At the DFT-r2SCAN level, ferroelectric orthorhombic hafnium oxide shows a bulk modulus B of 229 GPa. In the lab, HfO2 (PbCl2 type, Pnma) shows a bulk modulus of 340 GPa.

At the rev-vdW-DF2 level, trigonal Bi<sub>2</sub>Te<sub>3</sub> (bismuth telluride) (No. 164) (-2% biaxial strain in the (0001) plane) shows an atomic volume of 35.0 Å³ per atom. In the lab, unstrained Bi2Te3 (R-3m) shows a volume of 33.95 Å³/atom (diffraction).

According to PET-OMat-S (machine-learned potential), tetragonal TiPt<sub>5</sub>P (No. 123) (+2% biaxial strain in the (001) plane) has a strain energy of 10.95 meV per atom and a half-trace of the in-plane stress tensor (compression negative) of 5.530 GPa.

At the DFT-r2SCAN level, orthorhombic Cu<sub>2</sub>Co<sub>3</sub>PtAl<sub>2</sub> (No. 47) shows a magnetic moment of 0.58 μ_B/atom.

At the DFT-HSE06 level, Zn2GaMg (Pmma) (+1% uniaxial strain along [001]) shows an atomic volume of 17.2 Å³ per atom.

According to DFT-r2SCAN, Mo2In2C (P63/mmc) (+1% biaxial strain in the (0001) plane) has a lattice constant a of 3.187 Å, a lattice constant c of 19.21 Å, a mass per unit volume of 8.522 g cm⁻³, a nearest-neighbor distance averaged over all atoms of 2.414 Å, a shortest In nearest-neighbour distance of 2.819 Å and a distance from In to its farthest first-shell neighbor of 3.187 Å.

At the DFT (LDA) level, YZn4In (Cmmm) shows a calculated VBM–CBM gap of 0.00 eV.

According to PBEsol+DMFT, kotulskite (palladium monotelluride) (No. 194) (+2.25% shear strain between [1-100] and [0001]) has a largest paramagnetic-state d-shell local moment at long times of 0.030 μ_B, a max. instantaneous d moment of 0.746 μ_B and a quasiparticle mass enhancement 1/Z of 1.031.

According to DFT-PBEsol, tetragonal La<sub>2</sub>Ni<sub>2</sub>In (No. 127) (+1.2% biaxial strain in the (100) plane) has a density of states within about 0.2 eV of the Fermi energy of 0.685 states/eV per atom, a strain energy of 1.831 meV per atom and a half-trace of the in-plane stress tensor (compression negative) of 1.094 GPa.

According to PET-OMat-S (machine-learned potential), hexagonal Zr<sub>3</sub>Co<sub>2</sub>PdAl<sub>3</sub> (No. 189) has an atomic volume of 16.5 Å³ per atom.

According to HSEsol, Ga5PAs2Sb2 (I-4m2) has a calculated VBM–CBM gap of 0.74 eV.

According to DFT-PBEsol, monoclinic Sc<sub>4</sub>SnPTe<sub>2</sub> (No. 10) has a calculated VBM–CBM gap of 0.00 eV.

At the DFT-r2SCAN level, monoclinic Li<sub>2</sub>CdSiS<sub>2</sub>Se<sub>2</sub> (No. 7) shows a mass per unit volume of 3.534 g cm⁻³, a nearest-neighbor distance averaged over all atoms of 2.296 Å, a lattice constant a of 6.834 Å, a unit-cell parameter b of 7.946 Å, a lattice constant c of 7.942 Å and a cell angle beta (conventional cell) of 124.9 deg.

According to optB88-vdW, triclinic Mo<sub>2</sub>Se<sub>3</sub>Te (No. 2) (P-1 order with 41% unlike pairs) (remark: doubtful: it includes the strain energy of another functional's geometry) has a formation enthalpy of -0.50 eV/atom.

At the DFT-r2SCAN level, orthorhombic Sc<sub>5</sub>Ga<sub>3</sub>N<sub>8</sub> (No. 35) shows an atomic volume of 10.8 Å³ per atom.

According to optB88-vdW, rhombohedral Pd<sub>3</sub>Si<sub>4</sub> (No. 166) has a density of states within about 0.2 eV of the Fermi energy of 0.344 states/eV per atom.

According to DFT-PBEsol, monoclinic C<sub>3</sub>H<sub>9</sub>Br<sub>2</sub>ISe (No. 15) has an atomic volume of 15.8 Å³ per atom.

According to DFT-HSE06, trigonal ZnBi<sub>2</sub> (No. 164) has a formation enthalpy of 0.13 eV/atom.

According to DFT-r2SCAN, rhombohedral Ta<sub>2</sub>RuCo<sub>3</sub> (No. 166) has a reflectance at 589 nm of 65.55 %, a refractive index at 589 nm of 2.926, an imaginary refractive index (589 nm) of 4.308, a refractive index at 193 nm of 1.316 and an imaginary refractive index (193 nm) of 2.420.

According to DFT (LDA), SnSi3O6 (R3) (remark: doubtful: it includes the strain energy of another functional's geometry) has a formation enthalpy of -2.00 eV/atom.

According to DFT-PBEsol, tetragonal Ta<sub>2</sub>FeZn (No. 123) (remark: without LO-TO splitting) has a highest phonon wavenumber at q = 0 (without LO–TO splitting) of 211 cm^-1.

According to DFT (LDA), triclinic C<sub>8</sub>H<sub>16</sub>N<sub>2</sub>O<sub>8</sub>S<sub>2</sub> (No. 2) (at 4.5 GPa) has a calculated VBM–CBM gap of 2.66 eV.

According to PET-OMat-S (machine-learned potential), monoclinic Cd<sub>4</sub>S<sub>3</sub>Te (No. 6) has an isotropic shear modulus μ (Hill approximation) of 15.63 GPa, a Hill Young's modulus E<sub>H</sub> of 42.18 GPa, a ν (Hill average) of 0.350, a longitudinal wave speed c<sub>L</sub> in a polycrystal of 3.713 km/s, a speed of sound (shear waves, polycrystal) of 1.785 km/s and a Debye temperature derived from elastic moduli of 195.6 K.

According to DFT-r2SCAN, tetragonal Fe<sub>7</sub>Pt<sub>3</sub>PdNi<sub>3</sub> (No. 99) has a bulk modulus B of 200 GPa.

According to LAK, tetragonal YSc<sub>2</sub>Pd<sub>3</sub> (No. 123) (-0.8% biaxial strain in the (001) plane) has a calculated VBM–CBM gap of 0.00 eV.

At the DFT (LDA) level, trigonal MgPbSnSe<sub>3</sub> (No. 156) (on the lattice of MgPbSnS3) shows a calculated VBM–CBM gap of 0.00 eV.

According to DFT-PBEsol, tetragonal MnCo<sub>4</sub>Al<sub>5</sub> (No. 123) has an atomic volume of 11.5 Å³ per atom.

At the DFT-r2SCAN level, hexagonal LaCo<sub>2</sub>Ga (No. 194) (on the lattice of LaPd2Ga) shows a spin polarisation in the vicinity of the Fermi level of -54.63 % and a largest local spin magnetic moment μ<sub>spin</sub> of 1.543 μ_B.

At the PET-OMAD-S (machine-learned potential) level, trigonal BaSn<sub>2</sub>Te<sub>3</sub> (No. 164) (P3m1 order with 33% unlike pairs) shows an isotropic shear modulus μ (Hill approximation) of 20.15 GPa, a Hill Young's modulus E<sub>H</sub> of 51.14 GPa, a C11 of 62.53 GPa, a C12 of 17.53 GPa, a C13 of 30.25 GPa and a C33 of 51.26 GPa.

According to DFT-r2SCAN, orthorhombic Ga<sub>2</sub>SiO<sub>5</sub> (No. 62) has a lattice constant a of 7.885 Å, a unit-cell parameter b of 5.943 Å, a lattice constant c of 7.717 Å, a mass per unit volume of 4.547 g cm⁻³, a nearest-neighbor distance averaged over all atoms of 1.707 Å and a shortest Si nearest-neighbour distance of 1.583 Å.

According to DFT-r2SCAN, tetragonal NbFe<sub>2</sub>Ni<sub>5</sub> (No. 139) has a magnetic moment of 0.82 μ_B/atom.

According to rSCAN, orthorhombic ZrNbVN<sub>3</sub> (No. 44) has a density of states within about 0.2 eV of the Fermi energy of 0.397 states/eV per atom, a spin polarisation in the vicinity of the Fermi level of 25.78 % and a largest local spin magnetic moment μ<sub>spin</sub> of 1.858 μ_B.